Crystal  Symmetry  Theory  Result  observed
NaIn  Pm-3m  DFT-LDA  volume 24.1 Å³ per atom  NaIn (Fd-3m): volume 24.63 Å³/atom (diffraction)
SrZn2P2  P-3m1  HSE06 hybrid DFT  calculated widest gap near the Fermi level 1.452 eV; calculated gap between filled and empty levels 1.452 eV  optical gap 1.7 eV (an indirect gap, at an unstated temperature, from a diffuse-reflectance Tauc plot, on a powder)